wurtzite AlN by GW (G₀W₀@PBE) → calculated band gap 5.71 eV; vs experimental value: band gap 6.1 eV (wurtzite, single crystal, 1.7 K, optical reflectance plus estimated exciton binding energy)
hexagonal TiSTe (space group P-6m2) by DFT-LDA → calculated band gap 0.00 eV
tetragonal sodium lanthanum titanium oxide (NaLaTi2O6) (space group P4/mmm) by GGA-PBE → calculated band gap 2.03 eV
orthorhombic gallium aluminum nitride (GaAlN2) (space group Pmn21), +1.6% biaxial strain in the (001) plane, other dimensions held by GGA-PBE → calculated band gap 2.57 eV
rhombohedral ZrSiC2 (space group R3m), +1.5% uniaxial strain along [0001] by GLLB-SC → calculated band gap 1.98 eV
hexagonal cadmium mercury sulfide (Cd4HgS5) (space group P63mc) by PW91 → calculated band gap 0.64 eV
tetragonal cadmium zinc telluride (CdZnTe2) (space group P-4m2), +0.8% uniaxial strain along [001] by HSE06@PBE → calculated band gap 1.43 eV
α-MgSO4 by PBE0@PBE → calculated band gap 8.54 eV